Calculated properties

| formula | symmetry | case | method | remark | result | experimental value |
|---|---|---|---|---|---|---|
| Cu<sub>4</sub>S<sub>7</sub>SeSn<sub>2</sub>Zn<sub>2</sub> | Pm | - | r2SCAN0 | - | computed E<sub>g</sub> 2.2 eV | - |
| AgCuS | P63/mmc | on the lattice of NaCuS | PET-OMat-S (machine-learned potential) | - | lowest ω<sub>opt</sub>(Γ) (< 0 if imaginary) -48.07 cm-1 | - |
| Al<sub>2</sub>N<sub>4</sub>ScY | P2/m | - | HSE06 | - | effective mass of electrons 0.35 m0 | - |
| BNZr<sub>3</sub> | R-3 | on the lattice of Zr3CN | r2SCAN | - | resistivity ρ at 300 K 97 μΩ·cm | - |
| GeSi<sub>2</sub> | Imma | +1% uniaxial strain along [010], other dimensions held | r2SCAN0 | - | computed E<sub>g</sub> 1.8 eV | - |
| CHf<sub>2</sub>InZr | P4/mmm | - | SG4 | - | lowest ω<sub>opt</sub>(Γ) (< 0 if imaginary) 124.4 cm-1 | - |
| Ti3Ir2NiGa3 | P-62m | - | r2SCAN+rVV10 | - | computed E<sub>g</sub> 0.0 eV | - |
| SrGe2Br6 | C2/m | - | rVV10 | - | atomic volume 32 Å3/atom | - |
| Cl<sub>6</sub>Cu<sub>2</sub>Pb | R3 | - | LDA | doubtful: it includes the strain energy of another functional's geometry | formation energy -0.8 eV per atom | - |
| zinc-blende SeZn | F-43m | -3% uniaxial strain along [001] | GW (G0W0 from HSE06) | - | computed E<sub>g</sub> 2.8 eV | unstrained SeZn (F-43m): band gap = 2.7 eV (bulk) |
| AlCuNi<sub>2</sub> | Fm-3m | - | HSE06 | doubtful: it includes the strain energy of another functional's geometry | formation energy -0.4 eV per atom | AlCuNi2 (alloy, Pm-3m): formation enthalpy = -155.6 kJ/mol (high-temperature direct reaction calorimetry) |
| AgLaSeTe | R-3m | - | PBEsol | - | effective mass of electrons 0.35 m0 | - |